First-principles data

| crystal | space group | system | functional | remark | result | expt. |
|---|---|---|---|---|---|---|
| Ag4Au4Al | Cm | under biaxial strain of -2% in the (001) plane | r2SCAN | - | D(E) averaged from about 0.2 eV below to about 0.2 eV above E_F 0.269 states/eV per atom; strain energy 3.660 meV atom⁻¹; average of the two in-plane principal stresses (tension taken as positive) -1.737 GPa | - |
| CsCl-type FeAl | - | +2% strain along [110], no Poisson relaxation | HISS | doubtful: the cells may be in different spin or electronic states, so their differences needn't come from the stated change | D(E) averaged from about 0.2 eV below to about 0.2 eV above E_F 0.282 states/eV per atom; spin polarization near E_F -42.96 %; maximum site-projected spin moment 2.664 Bohr magnetons | unstrained FeAl (Pm-3m): ordered moment 0 μB (for Fe) |
| CoPd2 | Immm | under biaxial strain of +1.5% in the (001) plane | r2SCAN | - | D(E) averaged from about 0.2 eV below to about 0.2 eV above E_F 0.611 states/eV per atom; mean Fermi velocity ⟨v_F⟩ 4.929 10⁵ m/s; spin polarization near E_F -59.47 %; maximum site-projected spin moment 2.261 Bohr magnetons; strain energy 5.183 meV atom⁻¹; average of the two in-plane principal stresses (tension taken as positive) 3.998 GPa | - |
| CuZn5 | Cmmm | - | r2SCAN | - | D(E) averaged from about 0.2 eV below to about 0.2 eV above E_F 0.281 states/eV per atom | - |
| MnFe3 | P4/mmm | - | LDA | - | D(E) averaged from about 0.2 eV below to about 0.2 eV above E_F 1.120 states/eV per atom; mean Fermi velocity ⟨v_F⟩ 2.384 10⁵ m/s; spin polarization near E_F 40.34 %; maximum site-projected spin moment 2.221 Bohr magnetons | - |
| NiIn4Ag | P4/mmm | - | LDA (VWN) | - | D(E) averaged from about 0.2 eV below to about 0.2 eV above E_F 0.420 states/eV per atom | - |
| MgIr2Sn2 | P-3m1 | - | AM05 | - | D(E) averaged from about 0.2 eV below to about 0.2 eV above E_F 0.400 states/eV per atom | - |
| Sc5HfCu4 | P4/mmm | - | optB86b-vdW+SOC | - | D(E) averaged from about 0.2 eV below to about 0.2 eV above E_F 0.841 states/eV per atom | - |
| Sn4B2TeSe | P-6m2 | using the Sn4C2TeSe cell parameters | PBEsol | - | D(E) averaged from about 0.2 eV below to about 0.2 eV above E_F 0.324 states/eV per atom | - |
| Cu5SnSi | P4/mmm | - | r2SCAN | - | D(E) averaged from about 0.2 eV below to about 0.2 eV above E_F 0.282 states/eV per atom | - |
| FeCo8 | I4/mmm | +2% strain along [110], no Poisson relaxation | HSE06 | - | D(E) averaged from about 0.2 eV below to about 0.2 eV above E_F 0.275 states/eV per atom; spin polarization near E_F -28.91 %; maximum site-projected spin moment 3.296 Bohr magnetons | - |
| Nb2ZrSeTe5 | P3m1 | (0001) biaxial strain, ε_∥ = +2.4%, ε_⊥ = 0 | HSE06+D3(BJ) | - | D(E) averaged from about 0.2 eV below to about 0.2 eV above E_F 0.464 states/eV per atom | - |
| Pt3CuAl2 | P3m1 | using the Ni3CuAl2 cell parameters | r2SCAN+rVV10 | - | D(E) averaged from about 0.2 eV below to about 0.2 eV above E_F 0.420 states/eV per atom | - |
| full-Heusler ZrCo2Ga | - | - | OFR2 | - | D(E) averaged from about 0.2 eV below to about 0.2 eV above E_F 0.367 states/eV per atom; mean Fermi velocity ⟨v_F⟩ 3.527 10⁵ m/s; spin polarization near E_F 92.57 %; maximum site-projected spin moment 0.640 Bohr magnetons | - |
| AuSn2Te3 | Immm | - | v2-sregTM | - | D(E) averaged from about 0.2 eV below to about 0.2 eV above E_F 0.400 states/eV per atom | - |
| BaAuSn3 | I4mm | under biaxial strain of -3% in the (001) plane | MVS | - | D(E) averaged from about 0.2 eV below to about 0.2 eV above E_F 0.181 states/eV per atom | - |
| Pt3AgCu4 | Pmm2 | -1% uniaxial strain along [010] | HSE06 | - | D(E) averaged from about 0.2 eV below to about 0.2 eV above E_F 0.327 states/eV per atom; strain energy 0.403 meV atom⁻¹; uniaxial stress (tension positive) -0.780 GPa | - |
| TaOF2 | P4/mmm | - | LDA | - | D(E) averaged from about 0.2 eV below to about 0.2 eV above E_F 0.378 states/eV per atom; mean Fermi velocity ⟨v_F⟩ 5.311 10⁵ m/s; single-crystal elastic constant C11 378.6 GPa; single-crystal elastic constant C12 21.23 GPa; single-crystal elastic constant C13 28.67 GPa; single-crystal elastic constant C33 634.0 GPa | - |
| Ta3Mo5 | Imm2 | at 8 gigapascals | vdW-DF2 | - | D(E) averaged from about 0.2 eV below to about 0.2 eV above E_F 0.485 states/eV per atom | - |
| KPrO2 | R-3m | - | r2SCAN | - | D(E) averaged from about 0.2 eV below to about 0.2 eV above E_F 1.267 states/eV per atom; mean Fermi velocity ⟨v_F⟩ 0.463 10⁵ m/s; spin polarization near E_F 100 %; maximum site-projected spin moment 1.841 Bohr magnetons | - |
| Fe3Pt | P4/mmm | - | PBEsol | - | D(E) averaged from about 0.2 eV below to about 0.2 eV above E_F 0.932 states/eV per atom; spin polarization near E_F -62.66 %; maximum site-projected spin moment 2.788 Bohr magnetons; M_orb for the most magnetic atomic species 0.044 Bohr magnetons | Fe3Pt (Pm-3m): ordered moment 2.7 μB (for Fe) |
| NbAu2 | P6/mmm | (0001) biaxial strain, ε_∥ = +3%, ε_⊥ = 0 | WC | - | D(E) averaged from about 0.2 eV below to about 0.2 eV above E_F 0.343 states/eV per atom | - |
| La2Rh4CuBi3 | P-4m2 | - | r2SCAN | - | D(E) averaged from about 0.2 eV below to about 0.2 eV above E_F 0.553 states/eV per atom | - |
| HgSbAs | P3m1 | - | HSE06 | doubtful: it relaxed to a cell whose proportions differ from the given one's by over 8% | D(E) averaged from about 0.2 eV below to about 0.2 eV above E_F 0.228 states/eV per atom; mean Fermi velocity ⟨v_F⟩ 8.799 10⁵ m/s | - |